Computed values

SiO₂ (P2₁/c), (100) in-plane biaxial strain of +0.75%; DFT-PBEsol (remark: without LO-TO splitting); highest zone-center phonon frequency: 1187 cm⁻¹ [expt.: unstrained SiO2 (rutile (stishovite), P42/mnm): highest zone-centre phonon 967 cm⁻¹ (Raman scattering)]
HfPdAgSn (F-43m); DFT-PBEsol; calculated band gap: 0.00 eV
Y₂Ag (P4/mmm), with the lattice vectors of MgY₂; revTPSS; density of states within about 0.2 eV of the Fermi level: 1.259 states/eV per atom
AgPtY₂ (Amm2); DFT-PBEsol; volume: 22.5 Å³ per atom
InAcTe₂ (P2₁/m); DFT (r2SCAN); volume: 34.3 Å³ per atom
PbCs₂Br₄ (C2/m); DFT-PBEsol; static dielectric constant: 11.7
GaBi₃P₄ (Pm); DFT (r2SCAN); formation energy: 0.13 eV per atom
ZrAgRb₂OF₅ (I4mm); r2SCAN+D3(BJ)-ATM; hole mass (harmonic mean over directions): 1.645 m_e